DFT results

| Formula | Symmetry | Case | Theory | Remark | Top optical phonon [cm⁻¹] | measured |
|---|---|---|---|---|---|---|
| W2GaC | P63/mmc | pressure: 4.5 GPa | DFT (PBEsol) | without LO-TO splitting | 668 | - |
| Cu2InAlSSe3 | P1 | - | DFT (PBEsol) | without LO-TO splitting | 398 | - |
| BTaO4 | I41/amd | - | DFT (PBEsol) | without LO-TO splitting | 987 | - |
| Li2BaSe2 | I4/mmm | in the unit cell of Li2BaTe2 | DFT (PBEsol) | without LO-TO splitting | 306 | - |
| InAl3As4 | P-43m | +1.6% axial strain in the [001] direction | r2SCAN meta-GGA | without LO-TO splitting | 369 | - |
| Ba5Sb4O15 | P-3m1 | - | DFT (PBEsol) | without LO-TO splitting | 727 | - |
| FeSb2 | I4/mcm | on the lattice of FeBi2 | PET-OMat-S (machine-learned potential) | without LO-TO splitting | 85 | unstrained FeSb2 (orthorhombic Pnnm): highest zone-centre phonon = 269.1 cm⁻¹ (single crystal, 295 K, infrared reflectance) |
| Sn5Ge4Si | Imm2 | +2.25% shear deformation between [001] and [100] | DFT (PBEsol) | without LO-TO splitting | 330 | - |